Calculated properties

LaAuO₂ (lanthanum gold oxide) (#59) | r²SCAN+rVV10 | mass density 8.91 g/cm³ | E_compound − E_competing phases 226 meV per atom | cohesive energy of the solid 5.68 eV/atom
Sr4Mn4O11 (Cmmm) | r²SCAN+U | atomic volume 12 A^3/atom
ZrTiCo₂ intermetallic (#225) | DFT (PBE) | heat of formation -0.3 eV/atom
BaMn₂Ni₂As₃ (barium manganese nickel arsenide) (#115) | r2SCAN meta-GGA | atomic volume 19 A^3/atom
NiF₃ (nickel fluoride) (#19) | r²SCAN+U | maximum local magnetic moment 1.03 Bohr magnetons | J_s 0.29 T | energetic preference for ferromagnetism over the lowest-lying alternative ordering 20 meV per magnetic atom
ReGa₂Ge (rhenium gallium germanide) (#102) | DFT (PBE) | atomic volume 19 A^3/atom
Si₃PH₆ (#199) | DD-r²SCANH | lowest direct band-to-band transition energy minus band gap in DD-r2SCANH 0.01 eV
Tb(OH)₃ (#10) | HSE06 hybrid DFT (remark: 4f levels left out) | theoretical E_g (direct) 4.66 eV
KCr₃O₈ (potassium chromium oxide) (#12) | r2SCAN meta-GGA | atomic volume 15 A^3/atom [expt.: volume 14.89 Å³/atom (diffraction)]
Na₂S (sodium sulfide) (#62) | HSEsol | total magnetic moment per atom 0.0 μB per atom
baddeleyite-type ScOF | DD-r²SCANH | theoretical band gap 7.9 eV
RbSrPa2O6 (P21/m) | r2SCAN meta-GGA (remark: the magnetic order is undecided) | total magnetic moment per atom 0.1 μB per atom